DFT results

1. tetragonal hafnium zirconium oxide HfZr$_3$O$_8$ (space group P$\bar{4}$2m), substitutional niobium impurity at the zirconium site (site 1 of 2), 1 out of 6: HSE06@PBE theoretical width of the largest electronic gap close to E$_F$ 3.542 eV, theoretical E$_{gap}$ (HOMO-LUMO) 1.760 eV, total spin moment m$_s$ of the cell 1 Bohr magnetons, maximum spin magnetic moment on a single atom 0.717 Bohr magnetons
2. rhombohedral Sb$_2$Se$_2$Te (space group R3m), 2D form, 3L: PBE+D3 (remark: doubtful) ionization potential (IP) 4.31 eV
3. orthorhombic hafnium vanadium oxide HfV$_3$O$_8$ (space group Pmmm): PBEsol volume 10.4 Å^3/atom
4. trigonal Pt$_3$SeS$_5$ (space group P3m1), neutral vacancy on the sulfur sublattice (site 3 of 5), supercell size: 36 atoms: PBE+D3(BJ) average nearest-neighbor outward relaxation at the defect site 0.036 angstrom, maximum atomic displacement in the host lattice 0.126 angstrom
5. YCI, Br substituting for I in a sheet, 1 in 8: AM05 work function 4.30 eV
6. rhombohedral lithium tantalum niobium oxide Li$_2$TaNbO$_6$ (space group R$\bar{3}$), (11$\bar{2}$0)-oriented surface, thickness t = 10.3 Å: PBE (remark: doubtful: it includes the strain energy of another functional's geometry) γ$_{surf}$ 0.89 J m⁻²
7. rhombohedral GaBP$_2$ (space group R3m), (11$\bar{2}$0)-oriented surface, thickness t = 5.3 Å: r²SCAN work function 5.37 eV
8. C54 titanium digermanide (space group Fddd), (010)-oriented surface, thickness t = 6.4 Å: PBE near-Fermi-level density of states (DOS, window half-width ≈ 0.2 eV) 0.508 states/eV per atom
9. GaAlP2, (11-20) film, about 8 Å thick ({110} on the underlying cubic axes), with N for the outermost P: HSE06@PBE conduction band minimum below the vacuum level 4.55 eV
10. Fe2Co4Ni (space group C2/m): PBEsol cell parameter a 10.65 angstrom, b 2.483 angstrom, unit-cell edge length c 6.045 angstrom, volumetric mass density 9.034 g cm⁻³, mean nearest-neighbour (NN) spacing 2.442 angstrom, conventional-cell β 110.9 degrees
11. SnGeO4 (space group Cmmm), (100) surface, 12.9 Å film: rigid-ion Morse (force field) γ$_{surf}$ 2.10 J m⁻²
12. orthorhombic titanium orthosilicate (space group Cmmm): PET-OMat-S (machine-learned potential) volume 9.4 Å^3/atom
13. trigonal aluminum indium gallium nitride AlIn$_2$Ga$_9$N$_{12}$ (space group P31m): HSE06@PBE theoretical band gap E$_g$ 2.74 eV
14. MnP-type NiSi (space group Pnma): PBE near-Fermi-level density of states (DOS, window half-width ≈ 0.4 eV) 0.267 states/eV per atom
15. monoclinic In$_4$BP$_5$ (space group Cm): r²SCAN cell parameter a 13.12 angstrom, b 3.960 angstrom, unit-cell edge length c 9.784 angstrom, volumetric mass density 4.638 g cm⁻³, mean nearest-neighbour (NN) spacing 2.330 angstrom, conventional-cell β 118.3 degrees
16. InGaAlP3 (space group Cm): PBEsol theoretical lowest direct bandgap 1.591 eV
17. SnO (space group Pmn21), sheet, 3 layers: rev-vdW-DF2 cleavage energy 0.31 J m⁻²
18. WMoO4 (space group P-6m2): PBE+D3(BJ) bulk elastic modulus 107 GPa
19. monoclinic tantalum niobium nitride Ta$_5$NbN$_6$ (space group Cm), neutral nitrogen self-interstitial, supercell size: 24 atoms: PBE near-Fermi-level density of states (DOS, window half-width ≈ 0.4 eV) 0.101 states/eV per atom
20. Sb2Se3 (space group Pnma), sheet, 1 layer: vdW-DF-cx theoretical lowest direct bandgap 0.959 eV [experimental value: bulk Sb2Se3 (orthorhombic, Pnma): smallest direct gap 1.17 eV (298 K)]
21. trigonal Mg$_2$Hg$_2$Se$_3$Te (space group P3m1), substitutional arsenic impurity at the tellurium site, 1 out of 4: PBE cell parameter a 4.389 angstrom, unit-cell edge length c 14.40 angstrom, mean distance between the dopant and its 4 nearest neighbours 2.590 angstrom, change in cell volume per atom -1.599 %
22. cubic Li$_8$SeS$_3$ (space group Pm$\bar{3}$m): MACE-MPA-0 (machine-learned potential) E$_{form}$ -1.32 eV/atom
23. gallium antimonide, substitutional lead impurity at the gallium site, 1 out of 16: PBEsol cell parameter a 6.171 angstrom, mean distance between the dopant and its 4 nearest neighbours 2.892 angstrom, change in cell volume per atom 2.797 %
24. hexagonal boron nitride (space group P$\bar{6}$m2), 2D form, 3L: LDA theoretical lowest direct bandgap 4.401 eV [experimental value: BN (hexagonal (layered), P63/mmc): smallest direct gap 6.42 eV (film, 300 K, photocurrent excitation spectroscopy)]